Within DFT (r2SCAN), ScTiN2 [P4/mmm] is found to have an incompressibility of 251 GPa.
ordered In0.5Ga0.5N [P-4m2] was studied in DFT-PBEsol, where its C33 equals 219.9 GPa, its C44 equals 105.0 GPa, its ν (Hill average) equals 0.298, its Vickers hardness (empirical model) equals 11.16 GPa, its polycrystalline longitudinal sound velocity equals 6.228 km/s and its isotropic aggregate V_S equals 3.340 km/s.
AlGaY2N4 [P3m1] was studied in DFT (r2SCAN), where its atomic volume equals 14.5 Å³/atom.
Within DFT-PBEsol, BaNiF4 [Cmc21] is found to have an atomic volume of 14.4 Å³/atom. In experiments on it, the volume is 14.59 Å³/atom (296 K, diffraction).
Within DFT (r2SCAN), delta′-NbN [P63/mmc] is found to have an atomic volume of 10.8 Å³/atom. In experiments on it, the volume is 10.55 Å³/atom (diffraction).
Within MACE-MPA-0 (machine-learned potential), ZrSrO3 [Amm2] is found to have an E_f of -3.36 eV per atom. In the lab, ZrSrO3 (Pnma) shows a formation enthalpy of -1767.3 kJ/mol (298 K).
Within DFT-PBEsol, SnNiPdCu [F-43m] (with the lattice vectors of CuPdNiGa) is found to have a magnetization M of 0.00 μ_B/atom.
Within RPBE, TiHf2VO8 [P2] (on the lattice of TiHf2NbO8) (remark: doubtful: the average over energy may be far from the value at the Fermi level itself, and can even change the other way) is found to have a DOS within ~0.4 eV of E_F of 0.267 states/eV per atom and a spin polarization near the Fermi level of 99.33 %.
Within DFT-PBEsol, hexagonal Na3Sb [P63/mmc] (+3% uniaxial strain along [1-100], other dimensions held) is found to have a wavenumber of the lowest-lying optical phonon at the Brillouin zone centre (negative if imaginary) of 41.52 cm⁻¹.
A 2D sheet of ordered AlTe0.5Se0.5 (biaxial in-plane strain ε = +2%) was studied in PET-OMat-S+D3(BJ) (machine-learned potential), where its elastic strain energy equals 6.547 meV/atom and its avg. in-plane σ_2D (tension > 0) equals 1.506 N/m.
MoW2O9 [P-3m1] was studied in CHGNet 0.3.0 (machine-learned potential), where its incompressibility equals 190 GPa.
Within DFT (LDA), CrPS4 [C2/m] is found to have a m_e* of 1.26 mₑ.
Within DFT-PBEsol, SnGe4SSe4 [C2/m] (+0.5% biaxial strain parallel to (001)) is found to have an elastic strain energy of 0.401 meV/atom and an average in-plane stress (σ_xx + σ_yy)/2 (tensile > 0) of 0.664 GPa.
TiZrHf2O8 [Pm] ([001] axis strained uniaxially by -2.4%) was studied in DFT-PBEsol, where its length of lattice vector a equals 5.766 Å, its lattice parameter b equals 3.408 Å, its c-axis lattice parameter equals 7.106 Å, its calculated density equals 7.880 g/cm³, its average nearest-neighbor distance equals 2.011 Å and its shortest Zr–X distance (X in the first shell) equals 2.015 Å.
Within DFT (r2SCAN), HgCd2MgSe4 [Cm] is found to have an atomic volume of 28.4 Å³/atom.
Within MACE-MPA-0+D3(BJ) (machine-learned potential), ordered Hf0.5Ti0.5O2 [I41/amd] is found to have an E_f of -3.40 eV per atom. Experimentally, HfTiO4 (orthorhombic alpha-PbO2 type, disordered, Pbcn) has a formation enthalpy of -2034 kJ/mol, or -3.513 eV/atom (powder, 298 K, oxide-melt solution calorimetry with tabulated oxide enthalpies).
ordered ZnS0.5Se0.5 [P3m1] was studied in DFT (LDA), where its length of lattice vector a equals 3.839 Å, its c-axis lattice parameter equals 6.317 Å, its calculated density equals 4.981 g/cm³, its average nearest-neighbor distance equals 2.327 Å, its shortest S–X distance (X in the first shell) equals 2.297 Å and its maximum first-shell bond length around sulfur equals 2.329 Å.
Al2Ru3Cu [P-3m1] was studied in PBE+SOC, where its computed band-gap energy equals 0.00 eV.
Within r2SCAN+rVV10, 1T-TiSe2 is found to have a wavenumber of the lowest-lying optical phonon at the Brillouin zone centre (negative if imaginary) of 144.4 cm⁻¹.
Within DFT-PBEsol, a sheet of Al4TeSe2S (+2% uniaxial strain in its plane, at right angles to a shortest lattice vector) is found to have a wavenumber of the lowest-lying optical phonon at the Brillouin zone centre (negative if imaginary) of 55.93 cm⁻¹.
Within DFT (LDA), h-BN (+2% [1-100] uniaxial strain, lateral dimensions fixed) is found to have a m_e* of 0.49 mₑ.
Within revPBE, CsCl-type CsH [Pm-3m] (sheared by +0.75% between the [110] and [001] axes) is found to have a direction-averaged hole mass m_h (harmonic mean) of 0.539 mₑ.
HgTe [P3221] was studied in PET-OMAD-S (machine-learned potential), where its atomic volume equals 29.9 Å³/atom. As measured, HgTe (F-43m) has a volume of 33.50 Å³/atom (diffraction).
ordered Sc0.625Al0.375N [C2/m] was studied in DFT-PBEsol (remark: doubtful), where its m_e* equals 0.31 mₑ.
CrCuBa2F8 [Fmmm] was studied in PET-OMat-S (machine-learned potential), where its atomic volume equals 17.4 Å³/atom.
Within DFT-PBEsol, NiPtFe2 [Pmmm] (with the lattice vectors of Fe2PtPd) is found to have a computed band-gap energy of 0.00 eV.
AlB3P4 [P-6m2] was studied in PBE+D3(BJ), where its atomic volume equals 17.6 Å³/atom.
Rb2PNO6 [Pm] (with the lattice vectors of K2PNO6) was studied in AM05, where its computed band-gap energy equals 3.02 eV.
Within GW (G₀W₀@PBE), rocksalt PbS is found to have a computed band-gap energy of 0.79 eV. Experiment gives PbS (Fm-3m) a band gap of 0.42 eV (NaCl type).
Within DFT-PBE, Ga2Cr3V3 [Pmm2] is found to have an atomic volume of 12.9 Å³/atom.
Within DFT-PBEsol, ordered Ta0.5Nb0.5N [Pmm2] (+2% biaxial strain parallel to (001)) is found to have an atomic volume of 11.0 Å³/atom.
Within DFT-PBE, Ga2InBAs4 [P3m1] is found to have a DOS within ~0.2 eV of E_F of 0.066 states/eV per atom.